Simulation summary

Compound & Space group & Case & Functional & Remark & Result & lab value \\
\hline
Sc5Co4Cu & P4/mmm & - & DFT-PBEsol & without LO-TO splitting & highest phonon wavenumber at q = 0 (without LO–TO splitting) 316 cm⁻¹ & - \\
MnReIr10 & C2/m & - & DFT (LDA) & doubtful: it includes the strain energy of another functional's geometry & formation energy from the elements -0.08 eV/atom & - \\
Ac1 Ag2 B1 S4 & I222 & - & DFT-PBEsol & - & lowest zone-center optical phonon frequency (negative if imaginary) 21.40 cm⁻¹ & - \\
Li1 Pb1 Rh1 Ti1 & F-43m & - & HLE16 & - & birefringence n_∥ − n_⊥ relative to the optic axis 0.000 & - \\
Al5 Pt1 & I4/mcm & - & DFT-PBEsol & - & lowest zone-center optical phonon frequency (negative if imaginary) 107.5 cm⁻¹; e-ph resistivity at 300 K (I ∥ ab) 29.21 μΩ cm; c-axis ρ_e-ph at 300 K 8.040 μΩ cm; total EPC strength λ 0.249; electronic mean free path at T = 300 K 14.91 nm & - \\
Cd1 Mg2 Te6 Zn3 & P3m1 & - & DFT-PBEsol & - & calculated min. direct gap 1.149 eV & - \\
Fe2NiGa & F-43m & - & DFT-PBEsol & without LO-TO splitting & highest phonon wavenumber at q = 0 (without LO–TO splitting) 270 cm⁻¹ & - \\
Bi1 I6 In1 Rb2 & R-3 & -2.4% biaxial strain in the (11-20) plane & DFT-HSE06 & - & calculated min. direct gap 1.031 eV & - \\
CuAl3P2Se2 & P-4m2 & - & DFT (LDA) & - & calculated min. direct gap 0.906 eV & - \\
Mn1 Pt5 & Cmmm & - & r2SCAN+rVV10 & - & net magnetization 0.87 μB/atom & - \\
Ba1 Cd1 Sn1 & P6_3/mmc & - & DFT-HSE06 & - & lowest zone-center optical phonon frequency (negative if imaginary) 29.89 cm⁻¹ & - \\
Co2 Ga1 Hf1 & Fm-3m & - & HSE12 & - & net magnetization 0.79 μB/atom & saturation moment per atom = 0.15 μB \\
In3Ga5Se5S3 & P3m1 & +0.75% biaxial strain in the (0001) plane & B1WC & - & calculated min. direct gap 1.428 eV & - \\
Mo1 O8 Pb1 Sr1 W1 & I-4 & - & DD-RSH-CAM+SOC & - & calculated min. direct gap 5.801 eV & - \\
Ge1 Li2 Pb1 S1 Se3 & Cm & - & MS0 & - & ΔH_mix relative to Li2PbGeSe4 (I-42m) and Li2PbGeS4 (I-42m) -1.560 meV atom⁻¹ & - \\
Hf2 O6 Pb1 Sr1 & Imm2 & - & SG4 & - & calculated E_g 3.40 eV & - \\